compound & space group & system & measured & functional & remark & result \\
\hline
Pb2TiSnO6 & P4mm, tetragonal & under biaxial strain of +1.2% in the (110) plane & - & DFT (PBEsol) & - & calculated smallest direct gap 2.138 eV \\
Ga2AlSb3 & Imm2, orthorhombic & at 1.5 GPa & - & PBE0@PBE & - & calculated smallest direct gap 1.644 eV \\
Pb2SSe & R-3m, rhombohedral & - & - & DFT (PBEsol) & - & lowest optical phonon at the zone centre (negative if imaginary) 54.59 cm⁻¹ \\
CsCl-type CsBr & Pm-3m, cubic & - & - & PBE+D4+SOC & doubtful: it includes the strain energy of another functional's geometry & energy relative to the rocksalt structure 10.96 meV/atom \\
Bi5Sb3 & R3m, rhombohedral & -0.8% [11-20] uniaxial strain & - & DFT (PBE) & - & volume 35.1 Å³ per atom \\
LuFeB3C & Pbam, orthorhombic & - & - & DFT (PBE) & - & volume 8.8 Å³ per atom \\
CoCuAl & Pm, monoclinic & - & - & EAM (force field) & - & lowest optical phonon at the zone centre (negative if imaginary) -68.56 cm⁻¹ \\
Zn6WO8 & Fm-3m, cubic & at 2 GPa & - & DFT-LDA & - & volume 10.3 Å³ per atom \\
InAuSb2 & P3m1 & - & - & DFT (PBEsol) & - & volume 30.9 Å³ per atom \\
VRuSi & F-43m, cubic & - & - & PBE+SOC & - & density of states within about 0.2 eV of the Fermi level 1.523 states/eV per atom; mean Fermi velocity 2.215 10⁵ m/s \\
Tl3SbS3 & R3m, rhombohedral & - & - & DFT (PBEsol) & doubtful & mean electronic relative permittivity 11.64; long-wavelength refractive index (mean over directions) 3.412 \\
KSbO3 & R-3 & - & - & CHGNet 0.3.0 (machine-learned potential) & - & bulk modulus 70 GPa \\
YNiF6 & P4_2/mcm, tetragonal & - & - & PBE+U & - & calculated gap between filled and empty bands at the mesh's k-points, which can be wider than the band gap (0 if under 0.1 eV) 1.57 eV \\
otavite (CdCO3) & R-3c & - & - & PW91 & - & mean electron mass 0.57 electron masses \\
Nb4AsP3 & C2 & +0.75% biaxial strain in the (010) plane & - & DFT (PBEsol) & - & volume 16.1 Å³ per atom \\
Ge3Sb4 & P31c & - & - & DFT (r2SCAN) & - & volume 31.5 Å³ per atom \\
Na2Cd3Te4 & P-43m & - & - & PET-OMat-S (machine-learned potential) & without LO-TO splitting & top optical phonon 212 cm⁻¹ \\
CuInIr4O8 & F-43m, cubic & +2.4% axial strain along [110] at fixed cross-section & - & DFT (PBE) & - & density of states within about 0.4 eV of the Fermi level 0.358 states/eV per atom; energy relative to the unstrained cell 3.886 meV/atom; uniaxial stress, positive in tension 4.435 GPa \\
1T-TiS2 & - & under biaxial strain of +1% in the (0001) plane & unstrained TiS2 (P-3m1): volume = 19.14 Å³/atom (diffraction) & r2SCAN+rVV10 & - & volume 19.5 Å³ per atom \\
SnGeO4 & Cmmm, orthorhombic & - & - & DFT (PBE) & without LO-TO splitting & top optical phonon 744 cm⁻¹ \\
W2Mo2SSe7 & P3m1 & - & - & PBE+D3(BJ) & - & energy of formation -0.67 eV per atom \\
Mo4SSe7 & P3m1 & +0.5% biaxial strain in the (0001) plane & - & HSE06@PBE & - & calculated smallest direct gap 1.547 eV \\
ZrSe2 & P-3m1, trigonal & +2% [1-100] uniaxial strain & unstrained ZrSe2 (C6 (CdI2 type), P-3m1): optical gap = 1.2 eV (298 K) & GFN1-xTB (tight binding) & doubtful: it relaxed to a cell whose proportions differ from the given one's by over 8% & calculated band gap 0.00 eV \\
W2S3Se & - & sheet & - & AM05 & - & hole mass (harmonic mean over directions) 0.431 m_e \\